Simulation summary

[DFT-PBE] tetragonal EuPd2Ge2 (space group P4/nmm), +1.5% biaxial strain in (110), no Poisson relaxation: calculated band gap = 0.00 eV
[DFT-PBE] InNb2AsS4 (space group P-3m1): calculated band gap = 0.00 eV
[PBE0] cubic indium(I) iodide (space group F-43m): calculated band gap = 3.31 eV
[SCAN] TaO2F (space group P42/mmc), at 4.5 GPa: calculated band gap = 2.45 eV [measured: TaO2F (perovskite-type with empty A site, Pm-3m) at ambient pressure: band gap 4.1 eV (powder, diffuse reflectance)]
[DFT-PBEsol] orthorhombic SnSiO4 (space group Cmmm), sheared by +3% between the [010] and [100] axes: calculated band gap = 2.09 eV
[DFT (LDA)] trigonal Sc3InGa2N6 (space group P3m1), -3.6% biaxial strain in (0001), no Poisson relaxation: calculated band gap = 0.72 eV
[revPBE] CdHgCl4, two-dimensional (2D) nanosheet: calculated band gap = 2.75 eV
[DFT-HSE06] rhombohedral lanthanum aluminate: calculated band gap = 5.54 eV [measured: band gap 5.6 eV (perovskite)]